First-principles data

PET-MAD-S 1.6+D3(BJ) (machine-learned potential) run on Al3InB2N6 [P1] finished: E_form = -1.14 eV/atom
PBE run on CuAu3 [#221], ε_biax = +0.5% in the (001) plane (remark: without LO-TO splitting) finished: highest optical phonon frequency at Γ = 151 cm^-1
HSE06 run on delafossite CuYO2 [#166], pressure: 1.5 GPa finished: theoretical electronic band gap = 3.95 eV; vs expt.: CuYO2 (phase not stated) at ambient pressure: optical gap = 3.5 eV
LDA run on rock-salt InN, uniaxial strain ∥ [001]: +1.5%, transverse dimensions constant (remark: doubtful: the gap is so narrow that the bands may be crossed or inverted) finished: theoretical lowest direct bandgap = 1.029 eV; vs expt.: unstrained InN (wurtzite, P63mc): band gap = 0.69 eV (0 K)
LDA run on TiV3O8 [P2/m], +1% biaxial strain in the (001) plane, other dimensions held finished: net spin moment = 0.25 μ_B/atom
B3LYP run on TiSnS2Se2 [#156], ε_biax = +0.5% in the (0001) plane (remark: doubtful: the step to a band edge, which was taken from another method's bands, may not hold here) finished: theoretical electronic band gap = 1.33 eV
CHGNet 0.3.0 (machine-learned potential) run on AlY2N3 [#71] finished: incompressibility = 182 GPa
PBEsol run on K2GeF6 [P-3m1], +1.5% uniaxial strain along [0001], other dimensions held (remark: doubtful) finished: direction-averaged hole mass mh (harmonic mean) = 6.684 m0
r2SCAN run on Ta5Ti3C4 [#156], ε_biax = -3% in the (0001) plane finished: a-axis length = 2.979 angstrom, c-axis lattice parameter = 20.09 angstrom, mass density = 11.80 g/cm3, average distance from each atom to its closest neighbor = 2.264 angstrom, minimum distance from Ta to its nearest neighbors = 2.133 angstrom, distance from Ta to its farthest first-shell neighbor = 3.022 angstrom
PBEsol run on Ti3WO8 [#21], +3% (010) biaxial strain, out-of-plane dimension fixed finished: average distance from each atom to its closest neighbor = 1.965 angstrom, minimum distance from O to its nearest neighbors = 1.938 angstrom, distance from O to its farthest first-shell neighbor = 2.090 angstrom
PBEsol run on PbSi4C3Ge2 [#119] finished: E_form = 0.51 eV/atom
PET-OMat-S (machine-learned potential) run on CoFeLi2P2 [#115] finished: Hill-averaged shear modulus GH = 51.75 GPa, aggregate Young's modulus Y (VRH) = 128.2 GPa, C11 = 191.1 GPa, C12 = 48.74 GPa, C13 = 40.74 GPa, C33 = 115.6 GPa
PBEsol run on InGaTe2, sheet (remark: doubtful) finished: direction-averaged hole mass mh (harmonic mean) = 0.234 m0
MACE-MPA-0 (machine-learned potential) run on hexagonal InNi2 finished: cell volume per atom = 14.1 Å³ per atom; vs expt.: volume = 12.97 Å³/atom (diffraction)
PET-OMAD-S (machine-learned potential) run on ScAuGe [P63mc] finished: cell volume per atom = 18.2 Å³ per atom; vs expt.: volume = 18.34 Å³/atom (diffraction)
PBE run on LiCd [Fd-3m], on the lattice of LiAl finished: min. optical phonon freq. at Γ (imag. as negative) = 151.4 cm^-1
r2SCAN run on GeWTe3, nanosheet, in the unit cell of GeCrTe3 finished: theoretical lowest direct bandgap = 0.278 eV
PBEsol run on monoclinic Ga2O3, ε_biax = +0.75% in the (010) plane finished: cell volume per atom = 10.7 Å³ per atom; vs expt.: unstrained Ga2O3 (C2/m): volume = 10.44 Å³/atom (273 K, diffraction)
PBEsol run on Al3GaN4 [#215], ε_biax = -2% in the (001) plane finished: min. optical phonon freq. at Γ (imag. as negative) = 242.3 cm^-1, average high-frequency dielectric constant = 4.867
PET-MAD-S 1.6 (machine-learned potential) run on TiZrSn2O6 [#99], pressure: 2 GPa finished: cell volume per atom = 13.5 Å³ per atom
PBE+D3(BJ) run on Al3PAs2 [#156], +1% (0001) biaxial strain, out-of-plane dimension fixed finished: theoretical electronic band gap = 1.47 eV
PBEsol run on Co2PdNi3 [P3m1] finished: cell volume per atom = 11.2 Å³ per atom
HSE06@PBE run on HfO2 [#164], applied [11-20]–[0001] shear of +1.8% finished: theoretical lowest direct bandgap = 6.721 eV; vs expt.: unstrained HfO2 (phase not stated): smallest direct gap = 5.9 eV
SCAN run on V6SiAs [Pm-3], -1% uniaxial strain along [001] finished: theoretical electronic band gap = 0.00 eV